| compound | symmetry | case | theory | remark | highest zone-center phonon [cm⁻¹] | lab value |
|---|---|---|---|---|---|---|
| Ca2SnS3 | P-3m1, trigonal | - | MACE-MPA-0 (machine-learned potential) | without LO-TO splitting | 295 | - |
| orthorhombic AgAlO2 | - | ε_[001] = +3%, uniaxial | r²SCAN | without LO-TO splitting | 853 | unstrained AgAlO2 (3-layer polytype, R-3m): highest zone-centre phonon 711 cm⁻¹ (powder, Raman) |
| Ba2In2O5 | Ima2, orthorhombic | - | r²SCAN | without LO-TO splitting | 643 | - |
| AlPt | P4/mmm | - | HISS | without LO-TO splitting | 224 | - |
| AuZn4 | Immm | on the lattice of AuAg4 | MACE-MPA-0 (machine-learned potential) | without LO-TO splitting | 102 | - |
| FeB2O4 | C2/c, monoclinic | - | PET-OMat-S (machine-learned potential) | not the ground state; without LO-TO splitting | 1097 | - |
| Sc3ZnS | Pm-3m, cubic | - | GGA-PBEsol | without LO-TO splitting | 538 | - |
| Zr2MoC | P-6m2, hexagonal | - | GGA-PBEsol | without LO-TO splitting | 612 | - |